First-principles data

Formula	Space group	Method	Volume [Å³/atom]	measured
RbFe3O5	Fm-3, cubic	r²SCAN+U	16.6	-
Ta3CoB4	Amm2, orthorhombic	DFT (r2SCAN)	10.4	-
FeHfNS2	R-3m	r²SCAN+rVV10	15.4	-
CdMoTe2	Cm, monoclinic	r²SCAN+rVV10	30.3	-
PbTiO4	P2_1/c, monoclinic	r²SCAN+rVV10	12.0	-
Fe6AlSi	P4/mmm, tetragonal	DFT (r2SCAN)	11.7	-
SrY2BiSe6	P1, triclinic	DFT (r2SCAN)	31.0	-
Pb2OI2	C2/m, monoclinic	r²SCAN+rVV10	33.7	-
CrHfTiO7	R-3m, rhombohedral	r²SCAN+rVV10	14.1	-
CuMgMo2N3	Pm	DFT (r2SCAN)	10.1	-
ScMoN2	P6_3/mmc, hexagonal	DFT (r2SCAN)	10.5	-
Zn2AuSbO6	P2/m, monoclinic	r²SCAN+rVV10	11.8	-
Ca2SnS4	P2_1/m, monoclinic	DFT (r2SCAN)	23.4	-
CoHf2O5	Cmcm, orthorhombic	r²SCAN+U	13.3	-
AuInHfO5	P2_12_12_1, orthorhombic	DFT (r2SCAN)	13.5	-
delafossite copper(I) aluminate	R-3m, rhombohedral	r²SCAN+U	9.9	volume 10.04 Å³/atom (diffraction)